{"formula": "Fe3Ni8", "sg": "C2/m", "case": "(010) surface", "xc": "DFT (r2SCAN)", "surface energy [J/m2]": 2.6}
{"formula": "V₂SiO₅", "sg": "Fddd, No. 70", "xc": "r2SCAN+U", "volume [Å³/atom]": 11}
{"formula": "Cu2CdSiTeS3", "sg": "Cm", "xc": "hybrid DFT (HSE06)", "computed least direct gap [eV]": 1.80, "computed band gap with spin-orbit coupling [eV]": 1.70}
{"formula": "(110)-oriented Mg₂BN₂Br surface", "sg": "C2/c, No. 15", "xc": "DFT (r2SCAN)", "surface energy [J/m2]": 0.7}
{"formula": "ScVMo", "sg": "Imma", "xc": "DFT (r2SCAN)", "formation energy [eV/atom]": 0.1}
{"formula": "Al4SiC4", "sg": "P63mc", "xc": "DFT (r2SCAN)", "density [g/cm³]": 3.03, "energy above competing phases [meV/atom]": 51, "cohesive energy [eV/atom]": 5.69, "experiment": "density 3.03 g/cm³ (hexagonal)"}
{"formula": "Sc₃NiC₄", "sg": "Immm, No. 71", "xc": "the RPA on formation and cohesion (on r2SCAN's orbitals)", "cohesive energy by the RPA [eV per atom]": 6.08, "formation energy by the RPA [eV per atom]": -0.519}
{"formula": "LaNi₂As₂", "sg": "P4/nmm, No. 129", "xc": "DFT (r2SCAN)", "volume [Å³/atom]": 17}
{"formula": "Li₂HgCl₄", "sg": "I4̄2m, No. 121", "xc": "r2SCAN+rVV10", "volume [Å³/atom]": 24}
{"formula": "(201̄)-oriented Fe₁₃Co₂ surface", "sg": "C2/m, No. 12", "xc": "DFT (r2SCAN)", "work function [eV]": 4.0}
{"formula": "Fe₈Ga", "sg": "I4/mmm, No. 139", "xc": "DFT (r2SCAN)", "volume [Å³/atom]": 12}
{"formula": "(201)-oriented HfNb₆Mo₂ surface", "sg": "C2/m, No. 12", "xc": "DFT (r2SCAN)", "surface energy [J/m2]": 2.5}
{"formula": "LiBeP", "sg": "P4/nmm, No. 129", "xc": "DFT (r2SCAN)", "formation energy [eV/atom]": -0.7}
{"formula": "InAlN₂", "sg": "Pna2₁, No. 33", "xc": "G0W0@HSE06", "excess of the least direct gap over the band gap by G0W0 from HSE06 [eV]": 0.00}
{"formula": "(110)-oriented Ag₂HgTeBr₂ surface", "sg": "Cmc2₁, No. 36", "xc": "r2SCAN+rVV10", "surface energy [J/m2]": 0.3}
{"formula": "chalcopyrite zinc tin diarsenide", "xc": "DFT (r2SCAN)", "relative energy of the α-NaFeO2-type form [meV per atom]": 275}
{"formula": "CaTiAs2", "sg": "R-3m", "xc": "DFT (r2SCAN)", "density [g/cm³]": 4.66, "energy above competing phases [meV/atom]": -12, "states at Fermi level [per eV per atom]": 0.20}
{"formula": "HoMn6Sn6", "sg": "P6/mmm", "xc": "DFT (r2SCAN)", "remark": "4f moments left out; the magnetic order is undecided", "largest atomic moment [μB]": 3.64, "magnetisation [T]": 0.00, "size of the spin polarisation at Fermi level [%]": 0.00, "lead of parallel spins over the best other order [meV per magnetic atom]": -3, "experiment": "ordered moment 8.43 μB (for Ho, quoted experimental value), saturation moment per atom 0.2508 μB (10 K, magnetization)"}
{"formula": "Mg₂ZnSe₂S", "sg": "Cmc2₁, No. 36", "xc": "DFT (r2SCAN)", "volume [Å³/atom]": 24}
{"formula": "GeSiO₄", "sg": "P3₁21, No. 152", "xc": "DFT (r2SCAN)", "magnetic moment [μB/atom]": 0.0}
{"formula": "A15 Nb₃Ir", "xc": "PBEsol+DMFT at 600 K with a fixed double counting", "magnetic ions' share of the states at the poorer edge of the gap by DMFT, taken as 0 if there is no gap or a wide band sets it [%]": 0.00}
{"formula": "YCoW₂O₈", "sg": "P1̄, No. 2", "xc": "r2SCAN+U", "bulk modulus [GPa]": 158}
{"formula": "BaB2O4", "sg": "R3c", "xc": "DFT (r2SCAN)", "formation energy [eV/atom]": -2.9}
{"formula": "Sc₆SbSe₅", "sg": "C2/m, No. 12", "xc": "DFT (r2SCAN)", "volume [Å³/atom]": 21}